DFT results

Compound; Symmetry; System; Functional; Result; lab value
rhombohedral KFrBr2; R-3m; at the lattice parameters of FrKI2; vdW-DF2; lowest optical phonon at the zone centre (negative if imaginary) 36.08 cm⁻¹; -
SnS2; R-3m; +4.5% uniaxial strain along [1-100]; rVV10; calculated smallest direct gap 0.750 eV; unstrained SnS2 (P-3m1): smallest direct gap 2.88 eV (optical measurement)
Mg3ZnS4; R-3m; -; r²SCAN+D3(BJ); energy of formation -1.51 eV per atom; -
orthorhombic WTiB; Cmcm; -; r²SCAN; "density 10.95 g/cm³; mean distance to the nearest neighbour 2.220 Å; lattice constant a 3.223 Å; lattice constant b 14.75 Å; lattice constant c 3.095 Å; mean distance from the Ti site to its 6 nearest neighbours 2.368 Å"; -
monoclinic SnIn2GeSe4; P2/m; -; r²SCAN; elastic Debye temperature 218.2 K; -
Cs4BaSr3Bi4; I-42m; +0.8% biaxial strain in the (001) plane; r²SCANh; calculated band gap 1.43 eV; -
Ni2CuIn; I4/mmm; -; LDA; volume 12.4 Å³ per atom; -
cubic AlInPd2; Fm-3m; -; r²SCAN; "density of states within about 0.2 eV of the Fermi level 0.296 states/eV per atom; Drude plasma energy (mean over directions) 8.237 eV; resistivity times mean free path, ρλ (mean over directions) 8.572 10⁻¹⁶ Ω m²; energy relative to the P4/mmm structure 65.90 meV/atom"; -
rhombohedral PbSrNa2I6; R3; -; LDA; calculated band gap 3.18 eV; -
tetragonal CdSiN2; I-42d; at p = 2 GPa; BLYP+D3(BJ); calculated smallest direct gap 2.479 eV; -
orthorhombic W3TiSi8; Pmmm; -; GGA-PBEsol; resistivity at 300 K 17.5 μΩ cm; -
monoclinic Ga3Ti4Si5; Cm; -; r²SCAN; density of states within about 0.4 eV of the Fermi level 0.415 states/eV per atom; -
tetragonal Ga6Ba; P4/mmm; -; r²SCAN+SOC; calculated band gap 0.00 eV; -
rhombohedral LiNaKP; R3m; -; GGA-PBEsol; volume 25.6 Å³ per atom; -
SrZrNi2; P4/mmm; -; GGA-PBEsol; lowest optical phonon at the zone centre (negative if imaginary) 63.27 cm⁻¹; -
trigonal actinium oxide; P-3m1; -; GGA-PBEsol; lowest optical phonon at the zone centre (negative if imaginary) 80.35 cm⁻¹; -